First-principles data

crystal & symmetry & method & volume per atom [Å3/atom] & expt. \\
\hline
Mo & Im-3m & SCAN & 15.6 & volume = 15.59 Å³/atom (diffraction) \\